Computed values

NaTlO2 in R-3m, #166
functional: GW (G0W0@PBE)
computed smallest direct gap: 1.632 eV

rocksalt HfB in Fm-3m, #225
functional: PBE
energy of formation: -0.41 eV/atom
observed: HfB (phase not stated): formation enthalpy = -47 kcal/mol (298 K)

ordered SnSb0.5As0.5 in P4/mmm, #123
functional: PET-OMAD-S (machine-learned potential)
remark: doubtful: the cell and its end members may not have kept one structure
energy of mixing from SnAs and SnSb in the Fm-3m structure: 45.85 meV/atom

Ti2CO in R-3m
functional: MACE-MPA-0 (machine-learned potential)
elastic constant C44: 100.6 GPa
Poisson's ratio (Hill average): 0.266
longitudinal speed of sound in a polycrystal: 8.531 km/s
transverse speed of sound in a polycrystal: 4.814 km/s
elastic Debye temperature: 737.2 K

ordered Zn0.75Cd0.25Te in P-43m, #215
functional: PBEsol
density: 5.761 g/cm³
mean distance to the nearest neighbour: 2.660 Å
lattice constant a: 6.180 Å
mean distance from Cd to its 4 nearest neighbours: 2.779 Å
mean distance from Zn to its 4 nearest neighbours: 2.643 Å

tetragonal rutile SnO2, under biaxial strain of -1.6% in the (001) plane
functional: PBEsol
lattice constant a: 4.699 Å
lattice constant c: 3.260 Å
density: 6.954 g/cm³
mean distance to the nearest neighbour: 2.038 Å
shortest distance from O to its first shell of neighbours: 2.038 Å
longest distance from O to its first shell of neighbours: 2.075 Å
observed: unstrained SnO2 (tetragonal, P42/mnm): a = 4.738, c = 3.187 Å, density = 6950 kg/m³ (293 K)

BaAlSiH in P3m1, #156, ε_[0001] = -2.4%, uniaxial
functional: PBEsol
mean transverse strain: 0.412 %

NbTiMo2 in Fm-3m
functional: PBEsol
bulk modulus: 208 GPa

AuAgCd2 in Fm-3m
functional: vdW-DF-cx
density of states within about 0.2 eV of the Fermi level: 0.242 states/eV per atom
mean Fermi velocity: 14.92 10⁵ m/s
shear modulus (Hill average): 27.09 GPa
Young's modulus (Hill average): 75.18 GPa
elastic constant C11: 118.9 GPa
elastic constant C12: 107.8 GPa

D022 TaAl3 in I4/mmm
functional: PBEsol
resistivity times mean free path, ρλ (in the basal plane): 56.74 10⁻¹⁶ Ω m²
resistivity times mean free path, ρλ (along c): 40.70 10⁻¹⁶ Ω m²

Cu in Fm-3m, #225, under biaxial strain of +1.5% in the (001) plane
functional: PBE
volume: 12.1 Å³/atom
observed: unstrained Cu (Fm-3m): volume = 11.49 Å³/atom (180 K, diffraction)

HfWRuC in P-6m2, #187
functional: optB86b-vdW
density of states within about 0.2 eV of the Fermi level: 0.490 states/eV per atom

ordered Ga0.5Al0.5P in P-4m2, #115, under biaxial strain of -2% in the (001) plane
functional: r2SCAN
hole mass (harmonic mean over directions): 0.294 m_e
energy relative to the unstrained cell: 7.652 meV/atom
mean in-plane stress, positive in tension: -3.066 GPa

SrGaGeH in P3m1, #156, +1.5% (0001) biaxial strain, out-of-plane dimension fixed
functional: LDA
remark: doubtful: the gap is so narrow that the bands may be crossed or inverted
computed band gap: 0.06 eV

zinc-blende ZnS in F-43m, -0.75% uniaxial strain along [111]
functional: PBE+D3
volume: 19.8 Å³/atom
observed: unstrained ZnS (F-43m): volume = 19.84 Å³/atom (diffraction)

rocksalt NaCl in Fm-3m, #225
functional: PBEsol
lattice constant a: 5.594 Å
density: 2.217 g/cm³
mean distance to the nearest neighbour: 2.797 Å
mean distance from Na to its 6 nearest neighbours: 2.797 Å
observed: a = 5.65 Å, density = 2.16 g/cm³ (halite, 298 K)